DFT results

Na3Ag3Bi2 (R-3m) was studied in r2SCAN+rVV10, where its cell volume per atom equals 26 Å^3/atom.

Within DFT-r2SCAN, Fe2P-type Pt2Ge (P-62m) is found to have a cell volume per atom of 15 Å^3/atom.

Within DFT-r2SCAN, Ba2YNbO5(O2) (Cm) is found to have a cell volume per atom of 15 Å^3/atom.

Within DFT-PBE, MoSiB (No. 63) is found to have a cell volume per atom of 11 Å^3/atom.

Within r2SCAN+rVV10, ScCs3ICl5 (No. 15) is found to have a cell volume per atom of 35 Å^3/atom.

Within r2SCAN+D4, HfLu2O4I2 (No. 164) is found to have a cell volume per atom of 18 Å^3/atom.

FeVAs2 (No. 31) was studied in DFT-r2SCAN, where its cell volume per atom equals 15 Å^3/atom.

Within r2SCAN+rVV10, NiCo3Th4Sr (No. 59) is found to have a cell volume per atom of 24 Å^3/atom.

CaMo2N3 (R3m) was studied in r2SCAN+rVV10, where its cell volume per atom equals 11 Å^3/atom.

Within DFT-PBEsol, Ti2B2C (No. 166) is found to have a cell volume per atom of 9 Å^3/atom.

Within DFT-PBE, Sn2Cu4Sr (No. 140) is found to have a cell volume per atom of 19 Å^3/atom.

In experiments on ThAs2 (P4/nmm), the volume is 23.86 Å³/atom (diffraction). ThAs2 (No. 129) was studied in DFT-PBE, where its cell volume per atom equals 24 Å^3/atom.

Gd2C3N6 (No. 12) was studied in DFT-r2SCAN, where its cell volume per atom equals 13 Å^3/atom.

Nb2CaCN2 (No. 164) was studied in DFT-PBE, where its cell volume per atom equals 12 Å^3/atom.

MoNbNaO6 (No. 46) was studied in r2SCAN+U, where its cell volume per atom equals 16 Å^3/atom.

Cu2ThSb2 (No. 164) was studied in r2SCAN+rVV10, where its cell volume per atom equals 23 Å^3/atom.